DFT results

Crystal; Symmetry; Functional; Atomic volume at 300 K with phonon contributions (PBEsol) [Å^3/atom]; lab value
monoclinic Al3B4N; Cm; PBEsol, at 300 K with vibrations; 9.70; -
tetragonal PrPdIn5; P4/mmm; PBEsol, at 300 K with vibrations; 23.91; -
cubic LuRh2In; Fm-3m; PBEsol, at 300 K with vibrations; 17.15; -
hexagonal Ti2CP; P6_3/mmc; PBEsol, at 300 K with vibrations; 12.35; -
LiZn3; P63/mmc; PBEsol, at 300 K with vibrations; 13.92; -
hexagonal PrBr3; P6_3/m; PBEsol, at 300 K with vibrations; 30.20; volume 29.59 Å³/atom (diffraction)
rhombohedral Hf7Al6; R-3m; PBEsol, at 300 K with vibrations; 18.72; -
orthorhombic Ca3Zn4Ga7; Immm; PBEsol, at 300 K with vibrations; 18.81; -
tetragonal KBa2SbO; P4/mmm; PBEsol, at 300 K with vibrations; 30.26; -
rhombohedral Mg2Zn2Mo5N9; R3m; PBEsol, at 300 K with vibrations; 10.06; -
GaAs; -; PBEsol, at 300 K with vibrations; 22.81; volume 22.59 Å³/atom (diffraction)
cubic Y4PdIn12; Im-3m; PBEsol, at 300 K with vibrations; 23.75; -
rhombohedral Pd3HgTlSe2; R-3m; PBEsol, at 300 K with vibrations; 20.05; -
LaAcC4; C2/m; PBEsol, at 300 K with vibrations; 17.59; -